crystal	symmetry	case	functional	remark	result	lab value
monoclinic Y6O8(O2)	C2/m, monoclinic	-	PET-MAD, harmonic, on a structure that the potential relaxed and DFT didn't	-	MLIP-predicted lowest ω_opt(Γ) (< 0 if imaginary) 18 1/cm; maximum phonon frequency at Γ from a machine-learned interatomic potential (no NAC) 933 1/cm; phonon ω_min over cell-doubling q (ML potential, < 0 if imaginary) 9 1/cm; frequency of the most unstable phonon mode with a machine-learned interatomic potential (negative, or 0 if all modes are stable) 0 1/cm; highest phonon wavenumber calculated with a machine-learning force field 950 1/cm; first moment of the normalised phonon DOS from a machine-learned potential 324 1/cm	-
MnAuSi2	Pmm2	-	r²SCAN	the magnetic order is undecided	net magnetic moment μ 0.21 μB per atom	-
trigonal MgAl3O	P3m1, trigonal	-	r²SCAN	-	V/N 13.5 Å^3/atom	-
triclinic La2CuMnO6	P-1, triclinic	-	r2SCAN+rVV10	-	E_form -2.78 eV/atom	-
tetragonal Pd2SeS	P42/mcm, tetragonal	no spin	r2SCAN+rVV10	-	E_form -0.38 eV/atom	-
monoclinic Zn2WO5	C2/m, monoclinic	no spin	r²SCAN	-	volumetric mass density 5.89 g/cc; energy of cohesion 5.08 eV/atom	-
cubic KCrSe2	Fd-3m, cubic	-	r2SCAN+rVV10	-	net magnetic moment μ 0.75 μB per atom	KCrSe2 (R-3m): saturation moment per atom 0.6825 μB (in a saturating field, 2 K, vibrating-sample magnetometry)
rhombohedral Hf2PNS	R-3m, rhombohedral	-	r2SCAN+rVV10	-	E_form -1.66 eV/atom	-
tetragonal Ag3Sb	I4/mmm, tetragonal	-	r2SCAN+rVV10	-	E_form 0.06 eV/atom	Ag3Sb (phase not stated): formation enthalpy -0.0596 eV/atom (298 K)
trigonal CoMnGaCrN4	P3m1, trigonal	-	r²SCAN	-	E_form -0.43 eV/atom	-
Sr3Co2O5Br2	Ccce	-	r2SCAN+U+rVV10	-	bulk modulus K 53 GPa	-
triclinic Ca10Cr6BO26	P-1, triclinic	-	r²SCAN	-	volumetric mass density 3.35 g/cc; signed distance to the hull of all other phases (positive above) 33 meV/atom; energy of cohesion 5.56 eV/atom; DOS at EF 0.22 per eV per atom	-